DFT results

- BiO8SbSc2 [Cm]: r2SCAN+rVV10 shear modulus 84 GPa, Young modulus 219 GPa
- aluminium tantalate (AlTaO4) [P-421m]: DFT-r2SCAN shear modulus 131 GPa, Young modulus 333 GPa
- Au2C3V4 [R-3m]: DFT-r2SCAN shear modulus 85 GPa, Young modulus 226 GPa
- Al4N5Ta [P3m1]: DFT-r2SCAN shear modulus 134 GPa, Young modulus 338 GPa
- Cu2WS4 [P-42m]: DFT-r2SCAN shear modulus 14 GPa, Young modulus 35 GPa
- ReSi4Ti [P4/mmm]: DFT-r2SCAN shear modulus 159 GPa, Young modulus 376 GPa
- pyrite-type magnesium fluoride: DFT-r2SCAN shear modulus 63 GPa, Young modulus 160 GPa; vs experimental value: MgF2 (P42/mnm): shear modulus = 54.5 GPa (polycrystal), Young's modulus = 138 GPa (298 K)
- GeS [Pnma]: r2SCAN+rVV10 shear modulus 22 GPa, Young modulus 53 GPa
- WNiPd [Pmmn]: DFT-r2SCAN shear modulus 111 GPa, Young modulus 292 GPa
- K2Hf4Zr2C3O6 [C2/m]: DFT-r2SCAN shear modulus 72 GPa, Young modulus 179 GPa
- CsNb16Se8Si4Te8 [P4/m]: r2SCAN+rVV10 shear modulus 18 GPa, Young modulus 45 GPa
- gadolinium(III) oxide (Gd2O3) [R-3m]: DFT-r2SCAN shear modulus 32 GPa, Young modulus 90 GPa; vs experimental value: Gd2O3 (C2/m): shear modulus = 58.8 GPa (polycrystal, room-temperature moduli extrapolated linearly to zero porosity); Gd2O3 (phase not stated): Young's modulus = 124 GPa (ceramic, containing about 2% Tb, sintered at 1500 C)
- As2Sb4Te3 [P-3m1]: r2SCAN+D4 shear modulus 23 GPa, Young modulus 57 GPa
- FNa3Te [Pm-3m]: DFT-r2SCAN shear modulus 24 GPa, Young modulus 57 GPa
- Ag24Pd11Te [P1]: DFT-r2SCAN shear modulus 34 GPa, Young modulus 94 GPa
- Nb6O [C2/m]: DFT-PBEsol shear modulus 68 GPa, Young modulus 183 GPa